Simulation summary

Crystal  Symmetry  System  experiment  Method  Remark  Highest phonon wavenumber at q = 0 (without LO–TO splitting) [cm^-1]
Ca6AgAuSn4  I4/mmm  -  -  r²SCAN  without LO-TO splitting  208
rhombohedral Na$_2$Li$_2$CaP$_2$  R$\bar{3}$m, rhombohedral  uniaxial [1$\bar{1}$00] strain of -1.6%  -  GGA-PBEsol  without LO-TO splitting  430
hexagonal Hf$_2$GaC  P6$_3$/mmc, hexagonal  -  -  MACE-MPA-0 (machine-learned potential)  without LO-TO splitting  447
MgScCu4  F-43m  -  -  SevenNet-l3i5 (machine-learned potential)  without LO-TO splitting  305
tetragonal La$_2$BiO$_2$  I4/mmm, tetragonal  biaxially strained by +0.8% in the (001) plane  -  GGA-PBEsol  without LO-TO splitting  425
monoclinic Ag$_2$YBiTe$_4$  P2/m, monoclinic  -  -  GGA-PBEsol  without LO-TO splitting  153
rhombohedral ordered ZnSe$_{0.5}$Te$_{0.5}$  R3m, rhombohedral  biaxially strained by +3% in the (0001) plane  -  GGA-PBEsol  without LO-TO splitting  209
trigonal In$_4$Al$_2$PSb$_5$  P3m1, trigonal  biaxially strained by +1.5% in the (0001) plane  -  PET-OMat-S (machine-learned potential)  without LO-TO splitting  306
LiNbO3-type MgTiO3  R3c  -1.5% uniaxial strain along [0001]  unstrained MgTiO3 (R-3): highest zone-centre phonon = 714 cm⁻¹ (powder, 293 K, Raman spectroscopy)  r²SCAN  without LO-TO splitting  796
tetragonal LuNbSi  P4/nmm, tetragonal  -  -  PET-OMat-S (machine-learned potential)  without LO-TO splitting  309
orthorhombic TiTaCo$_2$Si$_2$  Amm2, orthorhombic  under biaxial strain of -3.6% in the (010) plane, other dimensions fixed  -  PET-OMat-S (machine-learned potential)  without LO-TO splitting  454
rhombohedral trihafnium tetranitride  R$\bar{3}$m, rhombohedral  -  -  r²SCAN  without LO-TO splitting  736
orthorhombic Rb$_2$Cu$_2$HfS$_4$  C222, orthorhombic  -  -  AM05  without LO-TO splitting  388
BaMgPt2Zn  I-4m2  -  -  GGA-PBEsol  without LO-TO splitting  277
tetragonal Cs$_2$TiBr$_4$Cl$_2$  I4/mmm, tetragonal  -  -  r²SCAN  without LO-TO splitting  332
tetragonal LiCuGa$_2$Se$_4$  I$\bar{4}$, tetragonal  uniaxial [110] strain of +1.5%  -  r²SCAN  without LO-TO splitting  359
TiS3  Cmcm  +1.5% biaxial strain in the (010) plane  unstrained TiS3 (P21/m): highest zone-centre phonon = 562 cm⁻¹ (298 K, Ag mode, Raman)  rVV10  without LO-TO splitting  530
rhombohedral ordered Hg$_{0.5}$Zn$_{0.5}$Se  R3m, rhombohedral  -  -  Stillinger-Weber (force field)  without LO-TO splitting  321
tetragonal YGe$_2$TaO$_8$  I$\bar{4}$, tetragonal  -  -  PET-MAD-S 1.6 (machine-learned potential)  without LO-TO splitting  795
monoclinic YNbSe$_4$  C2/c, monoclinic  biaxially strained by +2% in the (010) plane  -  GGA-PBEsol  without LO-TO splitting  269
rhombohedral In$_7$P$_2$As$_2$Sb$_3$  R3m, rhombohedral  uniaxial [0001] strain of +1.2%  -  GGA-PBEsol  without LO-TO splitting  293
tetragonal lead diselenide  I4/mcm, tetragonal  uniaxial [100] strain of +1.5%  -  PET-OMAD-S (machine-learned potential)  without LO-TO splitting  250
NiAs-type niobium(II) sulfide  -  uniaxial [1$\bar{1}$00] strain of +1%  -  GGA-PBEsol  without LO-TO splitting  396
MgYPd2  P4/mmm  -  -  GGA-PBEsol  without LO-TO splitting  284